When FePt (CuAuI type, P4/mmm) is measured, the ordered moment is 2.8 μB (for Fe, 300 K, ordered, moment parallel to c, neutron diffraction). At the DFT (r2SCAN) level, FePt (iron platinum) [Pm3̄m, #221] (remark: not the ground state) shows a density of states N(E) averaged over approximately E_F ± 0.2 eV of 1.075 states/eV per atom, a Fermi velocity averaged over the Fermi surface of 3.589 10⁵ m/s, a spin polarization P close to the Fermi level of -74.11 % and a highest spin magnetic moment among all atomic sites of 3.279 μB. According to revPBE, MoNiSi [F-43m] has a density of states N(E) averaged over approximately E_F ± 0.2 eV of 0.795 states/eV per atom, a Fermi velocity averaged over the Fermi surface of 1.882 10⁵ m/s, a spin polarization P close to the Fermi level of 28.31 % and a highest spin magnetic moment among all atomic sites of 1.160 μB. At the PBE+D3(BJ) level, Hf₂S₅SeTa [Cm, #8] (+3% biaxial strain in the (001) plane) shows a density of states N(E) averaged over approximately E_F ± 0.2 eV of 0.319 states/eV per atom, an E_strained − E_unstrained of 11.06 meV/atom and a direction-averaged in-plane stress σ_ip (positive for tension) of 2.676 GPa. According to BLYP, BrMgN₃Zr₂ [P4/mmm, #123] (on the lattice of MgZr2N3I) has a density of states N(E) averaged over approximately E_F ± 0.2 eV of 0.297 states/eV per atom. At the PW91 level, TiWAl6 [P4/mmm] (-1.6% biaxial strain in the (001) plane) shows a density of states N(E) averaged over approximately E_F ± 0.2 eV of 0.321 states/eV per atom, an E_strained − E_unstrained of 7.966 meV/atom and a direction-averaged in-plane stress σ_ip (positive for tension) of -5.229 GPa. At the rev-vdW-DF2 level, intermetallic ZrAg [R3̄m, #166] shows a density of states N(E) averaged over approximately E_F ± 0.2 eV of 1.038 states/eV per atom and a Fermi velocity averaged over the Fermi surface of 3.766 10⁵ m/s. At the DFT-LDA level, GaBNAs [P3m1] (at 1 GPa) shows a density of states N(E) averaged over approximately E_F ± 0.2 eV of 0.198 states/eV per atom. At the MS2 level, Pt6GeSi2 [P31m] (at 2 GPa) (remark: doubtful) shows a density of states N(E) averaged over approximately E_F ± 0.2 eV of 0.176 states/eV per atom. According to vdW-DF-cx, fluorite-type lutetium dihydride has a density of states N(E) averaged over approximately E_F ± 0.2 eV of 0.191 states/eV per atom and a Fermi velocity averaged over the Fermi surface of 7.236 10⁵ m/s. According to DFT (PBE), Br₅CdIRb₂Sn [Pmmm, #47] has a density of states N(E) averaged over approximately E_F ± 0.2 eV of 0.033 states/eV per atom. According to DFT (PBE), CeTi₂Ga₂Sb (cerium titanium gallium antimonide) [P4mm, #99] (remark: doubtful) has a density of states N(E) averaged over approximately E_F ± 0.2 eV of 1.970 states/eV per atom. At the DFT (r2SCAN) level, a 2D sheet of ordered MoS₀.₂₅Se₀.₂₅Te₁.₅ (+1.5% biaxial strain in its plane) shows a density of states N(E) averaged over approximately E_F ± 0.2 eV of 0.276 states/eV per atom. According to DFT (PBEsol), ordered NiGe₀.₅Si₀.₅ [P2₁, #4] (+2.4% biaxial strain in the (001) plane, other dimensions held) has a density of states N(E) averaged over approximately E_F ± 0.2 eV of 0.395 states/eV per atom, an E_strained − E_unstrained of 14.62 meV/atom and a direction-averaged in-plane stress σ_ip (positive for tension) of 7.738 GPa. According to DFT (PBEsol), AlB2-type vanadium diboride (-2% biaxial strain in the (0001) plane) has a density of states N(E) averaged over approximately E_F ± 0.2 eV of 0.400 states/eV per atom, a Fermi velocity averaged over the Fermi surface of 5.057 10⁵ m/s, an E_strained − E_unstrained of 15.16 meV/atom and a direction-averaged in-plane stress σ_ip (positive for tension) of -16.37 GPa. At the DFT (PBEsol) level, PtCoO2 [R-3m] (+0.75% biaxial strain in the (11-20) plane) shows a density of states N(E) averaged over approximately E_F ± 0.2 eV of 0.180 states/eV per atom, an E_strained − E_unstrained of 1.700 meV/atom and a direction-averaged in-plane stress σ_ip (positive for tension) of 4.113 GPa. According to DFT-LDA, intermetallic LaCu₅ [P6/mmm, #191] (on the lattice of LaCo5) has a density of states N(E) averaged over approximately E_F ± 0.2 eV of 0.696 states/eV per atom. According to DFT (PBE), a sheet of Ti2Si2S4TeSe3 (on the lattice of Sn2Si2S4TeSe3) (remark: doubtful: a control may not isolate what it is meant to, or may not be quite as described) has a density of states N(E) averaged over approximately E_F ± 0.2 eV of 0.185 states/eV per atom. According to revPBE, a 2D sheet of HfPbSe₂Te₂ has a density of states N(E) averaged over approximately E_F ± 0.2 eV of 0.429 states/eV per atom. At the DFT (r2SCAN) level, LaB₆ (lanthanum hexaboride) [Pm3̄m, #221] (+4.5% shear strain between [110] and [001]) shows a density of states N(E) averaged over approximately E_F ± 0.2 eV of 0.131 states/eV per atom, an E_strained − E_unstrained of 6.453 meV/atom and a σ_shear of 4.457 GPa. According to DFT (r2SCAN), rutile niobium dioxide [P4₂/mnm, #136] has a density of states N(E) averaged over approximately E_F ± 0.2 eV of 0.475 states/eV per atom. At the DFT-LDA level, intermetallic Co₂PtAl₂ [I4/mmm, #139] shows a density of states N(E) averaged over approximately E_F ± 0.2 eV of 0.966 states/eV per atom, a spin polarization P close to the Fermi level of -65.27 % and a highest spin magnetic moment among all atomic sites of 1.289 μB. At the WC level, a sheet of NbMoSe2Te2 (-1.5% biaxial strain in its plane) shows a density of states N(E) averaged over approximately E_F ± 0.2 eV of 0.451 states/eV per atom. According to LAK, intermetallic PtCu₃ [Pm3̄m, #221] has a density of states N(E) averaged over approximately E_F ± 0.2 eV of 0.388 states/eV per atom. According to DFT-LDA, intermetallic ScAuGa [P6₃mc, #186] has a density of states N(E) averaged over approximately E_F ± 0.2 eV of 0.696 states/eV per atom. According to DFT (PBEsol), TiSe₂ (titanium diselenide) [P4₂/nmc, #137] (at 2 GPa) (remark: doubtful) has a density of states N(E) averaged over approximately E_F ± 0.2 eV of 0.258 states/eV per atom. At the rev-vdW-DF2 level, ordered Nb₀.₅Ta₀.₅N [P3̄m1, #164] shows a density of states N(E) averaged over approximately E_F ± 0.2 eV of 0.271 states/eV per atom and a Fermi velocity averaged over the Fermi surface of 4.343 10⁵ m/s. According to DFT (r2SCAN), hcp yttrium has a density of states N(E) averaged over approximately E_F ± 0.2 eV of 1.884 states/eV per atom and a Fermi velocity averaged over the Fermi surface of 2.813 10⁵ m/s. At the DFT (PBEsol) level, a sheet of FeSe (remark: doubtful) shows a density of states N(E) averaged over approximately E_F ± 0.2 eV of 0.690 states/eV per atom. At the DFT-LDA level, intermetallic Ti₆GaPb [P6̄m2, #187] (at 8 GPa) (remark: doubtful) shows a density of states N(E) averaged over approximately E_F ± 0.2 eV of 0.802 states/eV per atom. At the PW91 level, HfTaN2 [P-6m2] shows a density of states N(E) averaged over approximately E_F ± 0.2 eV of 0.322 states/eV per atom and a Fermi velocity averaged over the Fermi surface of 4.919 10⁵ m/s. At the DFT (PBE) level, TiNbSi2 [Cmmm] (+2.4% biaxial strain in the (001) plane, other dimensions held) shows a density of states N(E) averaged over approximately E_F ± 0.2 eV of 0.538 states/eV per atom, an E_strained − E_unstrained of 16.02 meV/atom and a direction-averaged in-plane stress σ_ip (positive for tension) of 6.566 GPa. In the lab, Ir (Fm-3m) shows a product of resistivity and mean free path of 3.8 10⁻¹⁶ Ω m² (film, 295 K, by Fuchs' model, Fuchs-Sondheimer fit of resistivity against thickness). According to RPBE, fcc Ir [Fm-3m] has a density of states N(E) averaged over approximately E_F ± 0.2 eV of 0.990 states/eV per atom, a Fermi velocity averaged over the Fermi surface of 7.414 10⁵ m/s, a Drude plasma energy ħω_p averaged over directions of 10.29 eV and an orientationally averaged ρλ figure of merit of 3.765 10⁻¹⁶ Ω m².